HSE06 predicts that trigonal HfSiC₂ in P3m1 has a calculated smallest direct gap of 1.417 eV.
MS2 predicts that Al3P2As in P3m1 (-1.5% uniaxial strain along [0001]) has a calculated smallest direct gap of 2.904 eV.
GW (G0W0 from PBEsol) predicts that rhombohedral ordered ZnSn₀.₅Si₀.₅O₃ in R3 has a calculated smallest direct gap of 4.328 eV.
Measurements on W0.5Mo0.5SSe (alloy, P63/mmc) find an optical gap of 1.74 eV (nanostructure, UV-Vis absorbance). PBEsol predicts that trigonal ordered W₀.₅Mo₀.₅SSe in P3̄m1 (+0.5% axial strain in the [11̄00] direction) has a calculated smallest direct gap of 1.328 eV.
HSE06@PBE predicts that cubic Be₄TeO₇ in F4̄3m (-1.5% (111) biaxial strain, out-of-plane dimension fixed) has a calculated smallest direct gap of 3.536 eV.
In experiments on SiO2 (P42/mnm), the optical gap is 8.75 eV (single crystal, 290 K, optical absorption threshold). PBEsol predicts that orthorhombic SiO₂ (silicon(IV) oxide) in Pna2₁ has a calculated smallest direct gap of 5.716 eV.
HSE06 predicts that cubic GeTe in Fm-3m has a calculated smallest direct gap of 0.448 eV.
HSE06 gives cubic GeZrO₃ in Pm3̄m a calculated smallest direct gap of 2.833 eV.
GLLB-SC gives monoclinic ordered Si₀.₅Ge₀.₅ in C2/m ((100) in-plane biaxial strain of -0.75%) a calculated smallest direct gap of 1.109 eV.
TASK predicts that In2GaP3 in I-4m2 (-2% biaxial strain in the (110) plane) has a calculated smallest direct gap of 1.948 eV.
r2SCAN gives a nanosheet of ordered W₀.₅Mo₀.₅O₃ (-2% in-plane biaxial strain) a calculated smallest direct gap of 1.194 eV.
HSE06 gives orthorhombic TiHfSrSnO₆ in Pmm2 a calculated smallest direct gap of 3.836 eV.
HSE06@PBE predicts that pyrargyrite silver orthothioantimonite has a calculated smallest direct gap of 1.846 eV.
HSE03 predicts that monoclinic ScLuSi₂O₇ in C2 has a calculated smallest direct gap of 6.440 eV.
LDA gives ScSbSe2Te in R3m (+1.6% biaxial strain in the (0001) plane, other dimensions held) (remark: doubtful: the gap is so narrow that the bands may be crossed or inverted) a calculated smallest direct gap of 0.443 eV.
r2SCAN+rVV10 gives orthorhombic AsTaF₈ in Cmmm (under 1 GPa pressure) a calculated smallest direct gap of 3.000 eV.